{"compound": "NiPt", "space_group": "P3m1, trigonal", "system": "+1.6% (11-20) biaxial strain", "method": "MEAM (force field)", "volume per atom [Å³ per atom]": 13.5}
{"compound": "ScGa3Al2N6", "space_group": "P3m1", "system": "at 8 GPa", "method": "PBE", "volume per atom [Å³ per atom]": 11.3}
{"compound": "AuCu2Sn", "space_group": "Amm2, orthorhombic", "system": "-1% (001) biaxial strain", "method": "PBE", "volume per atom [Å³ per atom]": 16.5}
{"compound": "Tl6SiGeF14", "space_group": "Cmmm", "system": "+2.4% biaxial strain in the (100) plane", "method": "PET-OMat-S (machine-learned potential)", "volume per atom [Å³ per atom]": 18.5}
{"compound": "SnSi3C4", "space_group": "P-43m, cubic", "system": "under uniaxial strain of -3.6% in the [111] direction", "method": "PBEsol", "volume per atom [Å³ per atom]": 11.3}
{"compound": "TiNiSi4", "space_group": "R-3m, rhombohedral", "method": "PBE", "volume per atom [Å³ per atom]": 15.0}
{"compound": "rock salt YAs", "space_group": "Fm-3m, cubic", "method": "CHGNet 0.3.0 (machine-learned potential)", "volume per atom [Å³ per atom]": 24.8, "experiment": "volume 24.21 Å³/atom (diffraction)"}
{"compound": "Sc2InGaO6", "space_group": "P-3m1, trigonal", "method": "PBE", "volume per atom [Å³ per atom]": 12.6}
{"compound": "NbRu2", "space_group": "Fd-3m, cubic", "method": "PET-MAD-S 1.6 (machine-learned potential)", "volume per atom [Å³ per atom]": 15.4}
{"compound": "InAlPAs", "space_group": "R3m, rhombohedral", "method": "r²SCAN", "volume per atom [Å³ per atom]": 24.3}
{"compound": "VTaO4", "space_group": "I-4m2, tetragonal", "system": "AFM, alternating (101) planes", "method": "PBEsol", "volume per atom [Å³ per atom]": 11.8}
{"compound": "tetragonal TlInTe2", "space_group": "I4/mcm, tetragonal", "method": "rSCAN", "volume per atom [Å³ per atom]": 34.0, "experiment": "volume 32.28 Å³/atom (diffraction)"}